Simulation summary

Crystal & Symmetry & Functional & Longitudinal wave velocity vl [km/s] & Transverse speed of sound [km/s] & TD [K] & lab value \\
\hline
Ni₂NbSn & Fm3̄m & vdW-DF2 & 4.50 & 1.74 & 221 & Debye temperature 208 K (calorimetric, low-temperature specific heat) \\
LiCa₃OsO₆ & R3̄c & vdW-DF2 & 5.63 & 3.10 & 434 & - \\
Mo & Im-3m & vdW-DF-cx & 6.57 & 3.48 & 464 & longitudinal speed of sound 6.25 km/s (polycrystal, 295 K), transverse speed of sound 3.41 km/s (bcc, at 2.25 MHz), Debye temperature 474 K (from the elastic constants, on a single crystal) \\
lutetium nickel borocarbide (LuNi₂B₂C) & I4/mmm & DFT-PBE & 5.84 & 2.97 & 446 & Debye temperature 360 K (calorimetric, specific heat) \\